Crystal & Space group & Case & Functional & Remark & Result & measured \\
\hline
Ni$_{3}$CoTi$_{4}$Si$_{4}$ & #6 & -1% biaxial strain in the (001) plane & LDA & - & cell volume per atom 12.2 Å^3/atom & - \\
GeSb2Te4 & - & sheet & GGA-PBE & - & lattice constant a 4.267 angstrom; ⟨d$_{NN}$⟩ 2.989 angstrom; separation of the outermost nuclei along the surface normal 11.16 angstrom & - \\
CdCl2-type CoCl$_{2}$ & #166 & - & vdW-DF-C09 & - & lowest zone-centre optic mode frequency (negative when imaginary) 167.6 cm-1 & - \\
TaPO & #14 & - & MACE-MPA-0 (machine-learned potential) & doubtful: it relaxed to a cell whose proportions differ from the given one's by over 8% & bulk modulus B 115 GPa & - \\
ScZrH4 & R-3m & on the lattice of ScTiH4 & GGA-PBE & - & density of states N(E) averaged over approximately E$_{F}$ ± 0.2 eV 0.222 states/eV per atom & - \\
Mo & - & at 8 GPa & r²SCAN & - & calculated bandgap 0.00 eV & Mo (Im-3m) at ambient pressure: band gap 0 eV (a metal, no gap) \\
shcherbinaite (V$_{2}$O$_{5}$) & - & -2.4% biaxial strain in the (001) plane & MS2 & - & calculated lowest direct bandgap 2.444 eV & unstrained V2O5 (Pmmn): smallest direct gap 2.3 eV (powder, diffuse reflectance) \\
AlSb & #205 & - & r2SCAN+D3(BJ) & - & G$_{Hill}$ 37.55 GPa; isotropic Young's modulus in the Voigt–Reuss–Hill (VRH) scheme 92.38 GPa; elastic constant C$_{11}$ 104.7 GPa; elastic constant C$_{12}$ 33.17 GPa; elastic constant C$_{44}$ 38.80 GPa & AlSb (F-43m): shear modulus 31.9 GPa, Young's modulus 83 GPa (polycrystal, 298 K) \\
SnGe$_{7}$ & #160 & +3% biaxial strain in the (0001) plane & GGA-PBE & - & density of states N(E) averaged over approximately E$_{F}$ ± 0.2 eV 0.079 states/eV per atom; strain-induced change in total energy 16.70 meV/atom; average in-plane stress (tensile positive) 3.211 GPa & - \\
AlGaInP$_{3}$ & #44 & - & GGA-PBEsol & - & cell volume per atom 21.9 Å^3/atom & - \\
GeCPb$_{6}$ & #8 & - & BLYP & - & density of states N(E) averaged over approximately E$_{F}$ ± 0.2 eV 0.449 states/eV per atom & - \\
GaBAs$_{2}$ & #115 & - & GGA-PBEsol & - & m$_{h}$* (harmonic average over directions) 0.159 m_e & - \\
Ga$_{3}$YN$_{4}$ & #187 & - & MACE-MPA-0 (machine-learned potential) & - & formation energy from the elements -0.49 eV atom⁻¹ & - \\
ZrHf$_{2}$GeO$_{8}$ & #115 & at 1.5 GPa & r2SCANh & - & calculated lowest direct bandgap 2.226 eV & - \\
AuSe & #194 & - & r2SCAN+rVV10 & doubtful: it includes the strain energy of another functional's geometry & relative energy E$_{rel}$ vs. the C2/m (form 1) polymorph 257.6 meV/atom & - \\
CoZnSiO4 & Imma & - & GGA-PBEsol & - & longest Co bond length in the first coordination shell 2.007 angstrom & - \\
Ni3Fe & I4/mmm & +1.2% biaxial strain in the (001) plane & EAM (force field) & - & strain-induced change in total energy 3.325 meV/atom; average in-plane stress (tensile positive) 3.945 GPa & - \\
FeAl$_{3}$ & #221 & - & PBE+SOC & doubtful & density of states N(E) averaged over approximately E$_{F}$ ± 0.2 eV 0.746 states/eV per atom; avg. Fermi velocity v$_{F}$ 3.621 10⁵ m/s; G$_{Hill}$ 68.76 GPa; isotropic Young's modulus in the Voigt–Reuss–Hill (VRH) scheme 175.2 GPa; elastic constant C$_{11}$ 192.9 GPa; elastic constant C$_{12}$ 97.63 GPa & FeAl3 (C2/m): Young's modulus 130 GPa \\
HgCu$_{2}$Zr & #225 & - & MACE-MPA-0 (machine-learned potential) & - & formation energy from the elements -0.11 eV atom⁻¹ & - \\
FeMgCaH$_{6}$ & #216 & - & GGA-PBEsol & - & ε$_{s}$ 15.3 & - \\
AlSc$_{2}$YN$_{4}$ & #5 & -1.5% biaxial strain in the (100) plane & GGA-PBEsol & - & strain-induced change in total energy 7.881 meV/atom; average in-plane stress (tensile positive) -7.395 GPa & - \\
Ga$_{2}$SeS & #186 & -1% uniaxial strain along [1-100] & PBE+D3 & - & cell volume per atom 23.7 Å^3/atom & - \\
Sc$_{2}$Ge$_{2}$Te$_{5}$ & #164 & -3.6% uniaxial strain along [0001] & rev-vdW-DF2 & - & lattice constant a 4.206 angstrom; cell length c 16.45 angstrom; mass per unit volume 5.754 g/cc; ⟨d$_{NN}$⟩ 2.909 angstrom; shortest bond length from Ge to its first coordination sphere 2.952 angstrom; longest Ge bond length in the first coordination shell 2.983 angstrom & - \\
NaCl-type GaN & - & - & r²SCAN & - & direction-averaged optical dielectric constant 7.306 & GaN (wurtzite, P63mc): electronic permittivity 5.35 (high-frequency) \\